Formula; Symmetry; Case; experimental value; Theory; Remark; Result
Pd3Ru; Pm-3m; -; -; GGA-PBE; -; "shear modulus (Hill average) 84.63 GPa; Young's modulus (Hill average) 222.6 GPa; elastic constant C11 271.7 GPa; elastic constant C12 165.7 GPa; elastic constant C44 115.8 GPa; Poisson's ratio (Hill average) 0.315"
LiAuB2C2; P-3m1, no. 164; -; -; GGA-PBEsol; -; density of states within about 0.2 eV of the Fermi level 0.267 states/eV per atom
LiPtCrF6; P-31c, no. 163; -; -; r²SCAN; -; largest spin moment on one atom 2.810 μB
L10 PtFe; P4/mmm; -; volume 13.80 Å³/atom (diffraction); PET-OMat-S (machine-learned potential); -; volume 14 Å³ per atom
MnCoPtNi; Pmmm; -1.5% biaxial strain in the (100) plane; -; WC; -; net moment 1.1 μB per atom
BaSrTi2O6; Amm2; at 6 GPa; -; GGA-PBEsol; doubtful; hole mass (harmonic mean over directions) 1.125 m_e
Sn5S7Se3; P3m1, no. 156; ordered, space group P3m1, 10% unlike pairs; -; LDA; doubtful: it includes the strain energy of another functional's geometry; energy relative to the P3m1 order with 30% unlike pairs -1.294 meV/atom
Fe2Co3Pt3; P-4m2; -; -; r²SCAN; doubtful: it includes the strain energy of another functional's geometry; energy of formation -0.2 eV per atom
TaWCo6; P-6m2; +2.4% uniaxial strain along [11-20]; -; GGA-PBEsol; -; "lattice constant c 4.057 Å; density 12.95 g/cm³; mean distance to the nearest neighbour 2.463 Å; shortest distance from Co to its first shell of neighbours 2.413 Å; longest distance from Co to its first shell of neighbours 2.761 Å; mean transverse strain -0.653 %"
NiPt; R-3m; -; Ni0.5Pt0.5 (alloy, Fm-3m): ordered moment 0.28 μB (for Ni, magnetic diffuse neutron scattering); GGA-PBE; -; "density of states within about 0.2 eV of the Fermi level 1.412 states/eV per atom; mean Fermi velocity 3.410 10⁵ m/s; spin polarisation near the Fermi level -60.43 %; largest spin moment on one atom 0.749 μB"
Y3Sc2InN6; P3m1, no. 156; ε_biax = -1% in the (0001) plane; -; PET-MAD-S 1.6 (machine-learned potential); -; "energy relative to the unstrained cell 3.192 meV/atom; mean in-plane stress, positive in tension -3.942 GPa"
InSbS3; R3m, no. 160; -; -; LDA; -; theoretical smallest direct gap 0.775 eV
EuIrGe; Pnma, no. 62; -; -; PBE+U; -; volume 21 Å³ per atom
NiAgSn2Al2; P-6m2, no. 187; -; -; GGA-PBE; -; "density 6.346 g/cm³; mean distance to the nearest neighbour 2.650 Å; lattice constant a 4.292 Å; lattice constant c 7.512 Å; mean distance from the Ni site to its 11 nearest neighbours 2.992 Å"
TiVSnS6; -; sheet, -1% biaxial strain in its plane; -; r²SCAN; -; work function 6.0 eV
LuScO2Br2; P4mm; -; -; PBE+D3(BJ); doubtful; hole mass (harmonic mean over directions) 0.784 m_e
Sr2TiSnO6; P4/mmm; -; -; GGA-PBE; -; mean electron mass 0.66 electron masses
In2GaP2Bi; P3m1; -; -; PBEsol+D3(BJ); -; theoretical band gap 0.0 eV
Ti2ZrMoC4; C2/m, no. 12; -; -; PET-OMat-S (machine-learned potential); -; volume 11 Å³ per atom
InAlAsSb; Pm; +1.5% uniaxial strain along [100]; -; SCAN; -; theoretical band gap 0.0 eV
Co9S8; Fm-3m; +0.75% biaxial strain in the (110) plane; unstrained Co9S8 (Fm-3m): band gap 0 eV (metallic, no gap); GGA-PBEsol; -; theoretical band gap 0.0 eV
AlN; -; nanosheet; -; GGA-PBE; -; electron affinity 2.4 eV
Ti3Mo3Al2C4; P3m1; at 7.5 GPa; -; LAK; -; density of states within about 0.4 eV of the Fermi level 0.381 states/eV per atom
Ti3SiSe8; C2/m, no. 12; -; -; GFN1-xTB (tight binding); -; lowest optical phonon at the zone centre (negative if imaginary) 77.36 cm⁻¹
HfZr3O8; C222, no. 21; +3% biaxial strain in (100), no Poisson relaxation; -; LDA; -; "energy relative to the unstrained cell 28.91 meV/atom; mean in-plane stress, positive in tension 10.94 GPa"
Sn2SiC; Cm, no. 8; -; -; r²SCAN; doubtful: the result may have an error that comes from the set-up or the analysis; mean distance from the Sn site to its first shell of neighbours 2.455 Å
AgCrHfS4; P2/m, no. 10; +1.6% uniaxial deformation along [100]; -; HSE03; -; theoretical band gap 1.0 eV
stannite Cu2CdSnSe4; I-42m; -; band gap 0.9 eV (stannite, 298 K); optB86b-vdW; -; theoretical band gap 0.0 eV
Ru2Ni2GeSi3; Pm, no. 6; -; -; PET-OMat-S (machine-learned potential); -; lowest optical phonon at the zone centre (negative if imaginary) 117.2 cm⁻¹
RuIr; P4/mmm, no. 123; under +2.25% shear between [001] and [110]; -; GGA-PBEsol; -; theoretical band gap 0.0 eV
SiO2; Fddd; -0.5% biaxial strain in the (001) plane; SiO2 (amorphous): electron mass 0.5 m_e (film, tunnelling effective mass, thermally grown thin oxide, Fowler-Nordheim tunnelling); BLYP; -; mean electron mass 0.66 electron masses
In2NAs; R3m, no. 160; +2% uniaxial deformation along [0001]; -; GGA-PBEsol; -; "density of states within about 0.2 eV of the Fermi level 0.168 states/eV per atom; energy relative to the unstrained cell 3.140 meV/atom; uniaxial stress, positive in tension 2.375 GPa"